First-principles data

At the DFT-HSE06 level, Ga$_7$La$_8$SbO$_{24}$ [P$\bar{1}$] shows a strongest infrared line in HSE06 of 226 cm⁻¹, a strength of the strongest infrared line in HSE06 of 3425 km/mol per formula unit, a strength per volume of all the infrared lines in HSE06 of 77.59 km/mol per Å³, a share of the strongest infrared line in the strength of all, in HSE06 of 9 % and a highest vibration at Γ, without the longitudinal shift, in HSE06 of 673 cm⁻¹.
According to DFT-HSE06, CaSrSi [Pnma] (remark: with a line 91% as strong at 190 cm⁻¹) has a strongest infrared line in HSE06 of 221 cm⁻¹.
According to HSE06+D3, rhombohedral Bi2Te3 [R-3m] (remark: relaxed again to a volume 9% smaller than its try's) has a strongest infrared line in HSE06 of 71 cm⁻¹, a strength of the strongest infrared line in HSE06 of 2555 km/mol per formula unit, a strength per volume of all the infrared lines in HSE06 of 18.64 km/mol per Å³, a share of the strongest infrared line in the strength of all, in HSE06 of 85 % and a highest vibration at Γ, without the longitudinal shift, in HSE06 of 154 cm⁻¹. Measurements on it find a highest zone-centre phonon of 132.1 cm⁻¹ (Raman).
At the DFT-HSE06 level, Mo$_2$MgO$_7$ [P2$_1$/c] shows a strongest infrared line in HSE06 of 798 cm⁻¹, a strength of the strongest infrared line in HSE06 of 1663 km/mol per formula unit, a strength per volume of all the infrared lines in HSE06 of 45.56 km/mol per Å³, a share of the strongest infrared line in the strength of all, in HSE06 of 22 % and a highest vibration at Γ, without the longitudinal shift, in HSE06 of 1064 cm⁻¹.